crystal  symmetry  case  theory  remark  result  experiment
tetragonal copper aluminum indium telluride (Cu$_2$AlInTe$_4$)  I-4, tetragonal  -  PET-OMAD-S (machine-learned potential)  -  transverse speed of sound in a polycrystal 1.891 km/s; elastic Debye temperature 207.0 K  -
rock-salt LaS  -  -  DFT (PBEsol)  -  electron-phonon coupling constant λ 0.349; electrons' mean free path at 300 K 8.066 nm  -
B3N2As  I-4m2  -1% uniaxial strain along [100]  DFT (PBEsol)  -  energy relative to the unstrained cell 1.428 meV/atom; uniaxial stress, positive in tension -5.448 GPa  -
tetragonal yttrium gallium nitride (YGaN$_2$)  P-4m2, tetragonal  -  DFT (PBEsol)  -  lattice constant a 3.458 Å; lattice constant c 4.832 Å; density 5.363 g/cm³; mean distance to the nearest neighbour 2.065 Å; shortest distance from Ga to its first shell of neighbours 2.016 Å; longest distance from Ga to its first shell of neighbours 2.016 Å  -
Hf2CuAl  I4/mmm  on the lattice of Ti2CuAl  optB88-vdW  -  theoretical band gap 0.00 eV  -
trigonal Hf$_2$TaC$_2$N  P-3m1, trigonal  -  DFT (PBEsol)  -  volume 11.5 Å³ per atom  -
trigonal In$_3$N$_2$As  P3m1, trigonal  -  DFT (PBE)  -  density of states within about 0.2 eV of the Fermi level 0.166 states/eV per atom  -
collapsed tetragonal CaFe2As2  I4/mmm  -  revTPSS  doubtful: it includes the strain energy of another functional's geometry  energy of formation -0.52 eV per atom  -
tetragonal Sn$_2$GeSi  P-4m2, tetragonal  ε = +3% along [001], all other strain components zero  B3LYP  -  theoretical band gap 0.70 eV  -
cubic lithium zinc phosphide (LiZnP)  F-43m, cubic  at p = 3 GPa  DFT (PBEsol)  -  bulk modulus 83 GPa  -
cubic palladium ruthenium germanide (PdRuGe)  F-43m, cubic  -  PET-OMat-S (machine-learned potential)  -  elastic constant C44 38.41 GPa; Poisson's ratio (Hill average) 0.358; longitudinal speed of sound in a polycrystal 5.048 km/s; transverse speed of sound in a polycrystal 2.372 km/s; elastic Debye temperature 313.7 K  -
zinc-blende ZnSe  -  ε_[001] = -1%, uniaxial  Stillinger-Weber (force field)  -  energy relative to the unstrained cell 0.430 meV/atom; uniaxial stress, positive in tension -0.602 GPa  -
trigonal SbCuS$_2$  P3m1, trigonal  -  revPBE  -  lowest optical phonon at the zone centre (negative if imaginary) 22.34 cm⁻¹  -
rhombohedral CuAl$_6$ intermetallic  R-3, rhombohedral  -  PET-MAD-S 1.6 (machine-learned potential)  -  volume 15.1 Å³ per atom  -
Si2N2O  Cmc21  +1% uniaxial strain along [010]  DFT (PBEsol)  -  lattice constant a 8.909 Å; lattice constant b 5.576 Å; lattice constant c 4.864 Å; density 2.754 g/cm³; mean distance to the nearest neighbour 1.671 Å; shortest distance from Si to its first shell of neighbours 1.633 Å  Si2N2O (Cmc21): a = 8.843, b = 5.473, c = 4.835 Å (diffraction, on the paper's own axes); unstrained Si2N2O (sinoite, Cmc21): density 2.84 g/cm³
tetragonal LuNi$_2$B$_2$C  I4/mmm, tetragonal  -  r2SCAN meta-GGA  -  density of states within about 0.2 eV of the Fermi level 0.473 states/eV per atom; Drude plasma energy (mean over directions) 4.804 eV; Drude plasma energy (in the basal plane) 4.879 eV; Drude plasma energy (along c) 4.651 eV; resistivity times mean free path, ρλ (mean over directions) 9.579 10⁻¹⁶ Ω m²; resistivity times mean free path, ρλ (in the basal plane) 9.525 10⁻¹⁶ Ω m²  plasma energy 4 eV (quoted from Bommeli et al. 1997), plasma energy 3.3 eV (in the basal plane, at room temperature, by infrared reflectance, on a single crystal), plasma energy 4 eV (single crystal)